DFT (PBEsol) gives InGaSb2 (space group P3m1) (+1% biaxial strain in the (0001) plane) an average volume per atom of 32.1 Å³/atom.
When GeO2 (P42/mnm) is measured, the volume is 9.20 Å³/atom (diffraction). DFT (PBEsol) predicts that germanium oxide (space group I41/amd) has an average volume per atom of 10.5 Å³/atom.
PET-OMat-S (machine-learned potential) gives Al5Ga3N8 (space group P-4) (-3.6% biaxial strain in the (100) plane) an average volume per atom of 10.6 Å³/atom.
PET-OMAD-S (machine-learned potential) predicts that La2AuAgAl6 intermetallic (space group P4mm) (+2% uniaxial strain along [010]) has an average volume per atom of 20.6 Å³/atom.
MACE-MPA-0+D3(BJ) (machine-learned potential) gives InB2P3 (space group R3) an average volume per atom of 15.4 Å³/atom.
LDA+U gives GeTiO4 (space group P-3m1) (P-3m1 order with 62% unlike pairs) an average volume per atom of 22.7 Å³/atom.
DFT (PBE) gives AgWO3 (silver tungsten oxide) (space group Pm-3m) an average volume per atom of 12.0 Å³/atom.
In the lab, TiO2 (P42/mnm) shows a volume of 10.39 Å³/atom (300 K, diffraction). PET-MAD-S 1.6 (machine-learned potential) predicts that titania (space group P3221) (remark: doubtful) has an average volume per atom of 19.7 Å³/atom.
Tersoff (force field) gives 2H-Si0.5Ge0.5 (-3% uniaxial strain along [11-20]) an average volume per atom of 20.9 Å³/atom.
Experimentally, InCu2Lu (Fm-3m) has a volume of 17.24 Å³/atom (diffraction). PET-OMat-S (machine-learned potential) gives Heusler InCu2Lu an average volume per atom of 17.4 Å³/atom.
In experiments on MnGeO3 (Pbca) at ambient pressure, the volume is 12.07 Å³/atom (diffraction). DFT (PBEsol) predicts that ilmenite-type manganese metagermanate (at 10 GPa) has an average volume per atom of 9.9 Å³/atom.
r2SCAN+rVV10 gives ordered GeSe0.5S0.5 (space group P4/mmm) an average volume per atom of 20.7 Å³/atom.
r2SCAN+rVV10 predicts that MgGeO2 (space group P4mm) (at 1 GPa) has an average volume per atom of 14.1 Å³/atom.
DFT (r2SCAN) predicts that Pt3PdSiGe3 (space group Pm) (-1% biaxial strain in the (001) plane) has an average volume per atom of 15.9 Å³/atom.
DFT (PBE) predicts that ordered In0.75Al0.25Sb0.75As0.25 (space group Pmmm) (+0.8% uniaxial strain along [100]) has an average volume per atom of 26.5 Å³/atom.
PBE+U predicts that K2CoTe2O6 (space group C2/m) has an average volume per atom of 17.3 Å³/atom.